According to DFT-LDA, villiaumite (sodium fluoride) has a computed smallest direct gap of 6.46 eV. Experiment gives NaF (Fm-3m) a band gap of 11.0 eV.
According to r2SCAN-L, orthorhombic ytterbium(II) chloride [Pbca] has a unit-cell parameter a of 6.647 Å, a unit-cell edge length b of 12.971 Å and a length of lattice vector c of 6.891 Å. Experiment gives YbCl2 (Pbca) a = 6.7, b = 13.18, c = 6.96 Å (diffraction, on the paper's own axes).
According to revPBE+D3, Ti5Ge3 [P63/mcm] has a formation energy of -0.80 eV atom⁻¹. As measured, it has a formation enthalpy of -558 kJ/mol, or -0.723 eV per atom (give or take 0.052, by the third law with an estimated entropy, at 298 K, by Knudsen effusion mass spectrometry).
According to BEEF-vdW, with its ensemble's spread, celestine (strontium sulfate) has a formation energy of -2.23 eV atom⁻¹. In experiments on it, the formation enthalpy is -345.3 kcal/mol (celestite, 298 K).